First-principles data

Crystal	Symmetry	System	experiment	Functional	Remark	Result
SrCd2As2	P-3m1	-	-	PBE0@PBE	-	theoretical widest band gap in the vicinity of the Fermi level 1.408 eV; theoretical E_gap (HOMO-LUMO) 1.408 eV
trigonal W2Mo2S7Se	P3m1, No. 156	vanadium atom occupying a Mo lattice site (next to 3 S and 3 Se), 16.7% V	-	vdW-DF-C09	-	theoretical widest band gap in the vicinity of the Fermi level 0.361 eV; theoretical E_gap (HOMO-LUMO) 0.000 eV
zinc blende ZnS	-	-	band gap 3.54 eV (zincblende, 300 K, direct)	DFT (PBE)	-	theoretical widest band gap in the vicinity of the Fermi level 2.632 eV; theoretical E_gap (HOMO-LUMO) 2.632 eV
high-temperature clinopyroxene LiCrSi2O6	-	-	LiCrSi2O6 (P21/c): ordered moment 2.06 μB (for Cr, by neutron diffraction)	HSE06 hybrid DFT	-	theoretical widest band gap in the vicinity of the Fermi level 4.977 eV; theoretical E_gap (HOMO-LUMO) 4.977 eV; maximum site-projected spin moment 2.421 Bohr magnetons
trigonal Y3Sc2AlN6	P3m1, No. 156	Pb atom occupying a Sc lattice site (Pb_{Sc}) (site 2 of 2), 1 in 6	-	DFT (PBE)	doubtful: the moment doesn't fit the electron count, so bands are partly filled on this k-mesh	theoretical widest band gap in the vicinity of the Fermi level 0.494 eV; theoretical E_gap (HOMO-LUMO) 0.000 eV
SnTiS4	P-3m1	In substituting for Ti, 1 in 4	-	HSEsol	doubtful	theoretical widest band gap in the vicinity of the Fermi level 0.920 eV; net spin magnetic moment per cell 0.500 Bohr magnetons; maximum site-projected spin moment 0.066 Bohr magnetons
orthorhombic SiO2	Pna21, No. 33	Sb atom occupying a Si lattice site (Sb_{Si}), 12.5% Sb	undoped SiO2 (phase not stated): band gap 8.8 eV	DFT-LDA	-	theoretical widest band gap in the vicinity of the Fermi level 3.383 eV; theoretical E_gap (HOMO-LUMO) 0.609 eV
Ti4PdPt3Ge4	P-43m	neutral Pt vacancy, 24-atom cell	-	DFT (PBEsol)	-	theoretical widest band gap in the vicinity of the Fermi level 0.500 eV; theoretical E_gap (HOMO-LUMO) 0.500 eV
orthorhombic HfSiC2	Cmc21, No. 36	under +1.5% of biaxial strain in the (10-10) plane (on the ordered crystal's own axes)	-	HSE06+D3(BJ)-ATM	-	theoretical widest band gap in the vicinity of the Fermi level 1.633 eV; theoretical E_gap (HOMO-LUMO) 1.633 eV
monoclinic InGa2Al3N6	Cm, No. 8	neutral antisite In on the Al sublattice (In_{Al}) (site 3 of 3), 36-atom cell	-	HSE06@PBE	-	theoretical widest band gap in the vicinity of the Fermi level 3.009 eV; theoretical E_gap (HOMO-LUMO) 3.009 eV
rhombohedral InGaZnO4	R3m, No. 160	neutral In interstitial (In_{i}), 28-atom cell	undoped InGaZnO4 (R-3m): band gap 3.5 eV (single crystal)	DFT (PBE)	-	theoretical widest band gap in the vicinity of the Fermi level 0.466 eV; theoretical E_gap (HOMO-LUMO) 0.000 eV
tetragonal SrHBr	P4/nmm, No. 129	neutral Br interstitial (Br_{i}), 24-atom cell	-	HSE06@PBE	doubtful: a label or description may not fit the structure that was computed	theoretical widest band gap in the vicinity of the Fermi level 2.936 eV; theoretical E_gap (HOMO-LUMO) 1.415 eV; net spin magnetic moment per cell 1 Bohr magnetons; maximum site-projected spin moment 0.054 Bohr magnetons
γ-InSe	R3m	-	band gap 1.25 eV (γ, single crystal, 298 K, PL peak energy, exfoliated multilayer flake about 20 nm thick, photoluminescence)	r2SCAN+rVV10	-	theoretical widest band gap in the vicinity of the Fermi level 0.820 eV; theoretical E_gap (HOMO-LUMO) 0.820 eV
monoclinic Hg2Zn3S5	Cm, No. 8	-	-	DFT (PBEsol)	-	theoretical widest band gap in the vicinity of the Fermi level 0.324 eV; theoretical E_gap (HOMO-LUMO) 0.324 eV
trigonal BaSr2Ti3O9	P-3m1, No. 164	Sc atom occupying a Ti lattice site (Sc_{Ti}) (site 2 of 2), 1 in 6	-	r2SCAN+rVV10	-	theoretical widest band gap in the vicinity of the Fermi level 2.603 eV; theoretical E_gap (HOMO-LUMO) 0.000 eV
Sr2BN2Br	R-3m	-	-	DFT-LDA	-	theoretical widest band gap in the vicinity of the Fermi level 2.289 eV; theoretical E_gap (HOMO-LUMO) 2.289 eV